Ti2PtPdSi4 in Pm, -3.6% biaxial strain in the (100) plane, other dimensions held by PBE → electronic DOS in a window of about ±0.2 eV centered on the Fermi energy 0.348 states/eV per atom, strain energy E_s 50.39 meV atom⁻¹, direction-averaged in-plane stress σ_ip (positive for tension) -14.90 GPa
La2LuAlO6 in Pm by r²SCAN (remark: doubtful: it includes the strain energy of another functional's geometry) → formation energy -3.5 eV atom⁻¹
TaSbS5 in I4mm by PBE → mean atomic volume 38 Å³ per atom
NaCl-type TmAs by MACE-MPA-0 (machine-learned potential) (remark: without LO-TO splitting) → maximum zone-center phonon frequency (no LO-TO splitting) 157 cm^-1
CuAlI4, sheet by HSE03 → electron affinity 4.2 eV
K3Na3Cu6As4 in Cm, -2.25% biaxial strain in the (001) plane by PBEsol → mean atomic volume 21 Å³ per atom
HfMoP2 in Imm2, -3.6% uniaxial strain along [100] by PBE → lattice parameter a 3.147 Å, cell length b 3.470 Å, lattice constant c 11.73 Å, crystallographic density D_x 8.723 g cm⁻³, ⟨d_NN⟩ 2.496 Å, minimum first-shell coordination distance d_min of Hf 2.588 Å
PbGe3 in P3m1 by PBE+D3(BJ) → elastic stiffness c13 19.55 GPa, elastic stiffness c33 94.52 GPa, elastic stiffness c44 22.97 GPa, ν_VRH 0.239, longitudinal wave velocity of the polycrystalline aggregate 3.437 km/s, transverse sound velocity v_t of the polycrystalline aggregate 2.012 km/s
Zr4CAs4 in I4/mmm, +1.5% isotropic strain within the (001) plane by PBEsol → strain energy E_s 4.524 meV atom⁻¹, direction-averaged in-plane stress σ_ip (positive for tension) 1.919 GPa
SiC in Imm2 by PET-OMAD-S (machine-learned potential) → frequency of the lowest Γ-point optical mode (negative values denote imaginary frequencies) 300.4 cm^-1
InGaAl2Se6 in Cm by HSE06@PBE → computed minimum direct energy gap 1.397 eV
Y4GaN5 in R-3m, lattice parameters set to Sc4GaN5 values by SCAN → computed energy band gap 0.6 eV
SrSc2B2O7 in R32 by r2SCAN+rVV10 → electron effective mass 0.61 m_0
GeMgSeTe in P4/mmm by LDA → formation energy -0.6 eV atom⁻¹
HFeS2 in P-1, at 6 GPa by PBEsol → electronic DOS in a window of about ±0.4 eV centered on the Fermi energy 0.427 states/eV per atom
cubic K3Bi in Fm-3m by optB88-vdW → mean atomic volume 39 Å³ per atom [lab value: K3Bi (P63/mmc): volume = 45.17 Å³/atom (diffraction)]
MoReSe4, two-dimensional (2D) nanosheet, strained -0.75% along both in-plane axes by r²SCAN → electronic DOS in a window of about ±0.2 eV centered on the Fermi energy 0.386 states/eV per atom
YIn2N3 in P-3m1 by rSCAN → computed minimum direct energy gap 1.406 eV
Pd4Al3Ga in R3 by PBE → electronic DOS in a window of about ±0.2 eV centered on the Fermi energy 0.253 states/eV per atom
Mo in Im-3m by r2SCAN+SOC → total DOS at the Fermi energy 0.563 states/eV per atom, mean carrier speed at the Fermi energy 8.169 10⁵ m/s
Al2PAs in R3m by GFN1-xTB (tight binding) (remark: without LO-TO splitting) → maximum zone-center phonon frequency (no LO-TO splitting) 393 cm^-1
diamond (C) by PET-OMat-S (machine-learned potential) → bulk modulus B_0 424 GPa [lab value: bulk modulus = 446 GPa (diamond)]
Sc5InN6 in P2/m, +1% [010] uniaxial strain by PBE (remark: without LO-TO splitting) → maximum zone-center phonon frequency (no LO-TO splitting) 618 cm^-1
Li2SrTaNbSe7 in Cmmm by HSE03 (remark: doubtful: the step to a band edge, which was taken from another method's bands, may not hold here) → computed energy band gap 0.0 eV
CdZn5Te6 in P3m1 by PBEsol → computed minimum direct energy gap 0.732 eV
Ru in Fm-3m by PBE → electronic DOS in a window of about ±0.2 eV centered on the Fermi energy 1.114 states/eV per atom, mean carrier speed at the Fermi energy 6.676 10⁵ m/s, Hill-averaged shear modulus G_H 191.9 GPa, isotropic Young's modulus in the Voigt–Reuss–Hill (VRH) scheme 476.9 GPa, elastic stiffness c11 479.1 GPa, elastic stiffness c12 223.2 GPa [lab value: Ru (P63/mmc): Young's modulus = 414 GPa (static); Ru (hcp, P63/mmc): shear modulus = 173 GPa]
HfZrO4 in Pc, -0.5% isotropic strain within the (010) plane by vdW-DF2 → computed energy band gap 3.7 eV
PbSi5Ge6 in P3m1 by LDA (remark: doubtful: it includes the strain energy of another functional's geometry) → formation energy 0.1 eV atom⁻¹
In4SeS3 in P-3m1, +2% isotropic strain within the (0001) plane by r2SCAN+D3(BJ) → electron effective mass 0.14 m_0
Sr2NbSnO6 in I4/m by r²SCAN → lattice parameter a 5.739 Å, lattice constant c 8.346 Å, crystallographic density D_x 5.833 g cm⁻³, ⟨d_NN⟩ 2.139 Å
ScYSi2O7 in C2 by mBJ (remark: doubtful) → directionally averaged hole effective mass (harmonic mean) 3.008 m_0
Au3Cu in Pm-3m by WC+SOC (remark: doubtful) → electronic DOS in a window of about ±0.2 eV centered on the Fermi energy 0.271 states/eV per atom